First-principles data

At the GGA-PBEsol level, Fr₄Au₄Se₃S (Imm2) (remark: without LO-TO splitting) shows a highest Γ-point phonon frequency of 327 cm^-1. According to r2SCAN+D3(BJ), AgSe₂O₅ (C2/c) has a mean atomic volume of 15 Å3/atom. At the HSE level, Sr₂Ag₈ZnHg (P6̄m2) shows a D(E) averaged from about 0.4 eV below to about 0.4 eV above EF of 0.323 states/eV per atom, a Voigt–Reuss–Hill shear modulus of 23.76 GPa, a VRH-averaged elastic modulus E of 62.69 GPa, a single-crystal elastic constant C11 of 86.04 GPa, a single-crystal elastic constant C12 of 37.04 GPa and a single-crystal elastic constant C13 of 43.78 GPa. At the PET-OMAD-S+D3(BJ) (machine-learned potential) level, MgHgS₂ (R3m) shows a compression modulus of 61 GPa. According to r²SCAN, BaMgTl3 (I-4m2) (remark: without LO-TO splitting) has a highest Γ-point phonon frequency of 164 cm^-1. At the EAM (force field) level, Fe2Pt3 (I4/mmm) shows a mean atomic volume of 13 Å3/atom. According to rVV10, CdSn₃O₄ (Amm2) has a mean atomic volume of 18 Å3/atom. At the HSEsol level, Al₃P₂Sb (I4̄m2) (+1% biaxial strain in the (001) plane) shows a computed smallest direct gap of 1.810 eV. At the GGA-PBEsol level, magnesium aluminate (Cmcm) shows a min. optical phonon freq. at Γ (imag. as negative) of 112.1 cm^-1, a lattice thermal conductivity at room temperature, averaged over x, y and z of 14.76 W/(m K) and an isotopically pure lattice thermal conductivity κ_pure at room temperature, averaged over x, y and z of 14.91 W/(m K). Measurements on MgAl2O4 (spinel, Fd-3m) find a thermal conductivity of 0.15 W/(cm K), or 15 W/(m K) (single crystal, 298 K). At the r2SCAN-L level, Pd₂CuAl₃ (P3̄m1) shows a mean atomic volume of 14 Å3/atom. According to PBEsol+D3(BJ)-ATM, L10 VPt (+2% uniaxial strain along [001]) (remark: without LO-TO splitting) has a highest Γ-point phonon frequency of 231 cm^-1. According to HSE, LuOF (R-3m) has a computed E_gap of 6.9 eV. At the r²SCAN level, Au₈MnCu₃ (C2/m) (remark: doubtful: the cell and its end members may not have kept one structure) shows an E_mix (ref. Au₂Cu and Au₂Mn, both I4/mmm) of 14.25 meV per atom. According to HSE, CoPt₈ (I4/mmm) (at 15 GPa) has a magnetic moment of 0.5 Bohr magnetons per atom. According to GGA-PBEsol, GaAl2P2Sb (Imm2) has a compression modulus of 73 GPa. At the MS0 level, MgBe₃O₄ (Cm) shows a mean atomic volume of 8 Å3/atom. According to HSE, Cu₂ZnCl₄ (P4̄2m) has a computed smallest direct gap of 3.093 eV. According to r²SCAN, Rb2BaSrSb2 (P-4m2) has an electron effective mass m* of 0.23 mₑ. According to GGA-PBEsol, In₂SbS (P4/mmm) (remark: without LO-TO splitting) has a highest Γ-point phonon frequency of 187 cm^-1. According to MACE-MPA-0 (machine-learned potential), TiPt (P2₁/m) (remark: doubtful) has a mean atomic volume of 16 Å3/atom. As measured, TiPt (Pm-3m) has a volume of 16.26 Å³/atom (diffraction). According to r²SCAN, HgPbS₂ (Cm) has an average nearest-neighbor distance at the 4-coordinate Pb site of 2.867 Å. At the r²SCAN level, Ba₄Mg₂PdAuSn₄ (Imm2) shows a heat of formation of -0.7 eV per atom. At the MACE-MPA-0+D3(BJ) (machine-learned potential) level, MgCdHg₂SeTe₃ (Cm) shows a compression modulus of 40 GPa. At the MACE-MPA-0+D3(BJ) (machine-learned potential) level, CaCdSn3O8 (Cm) shows a mean atomic volume of 14 Å3/atom.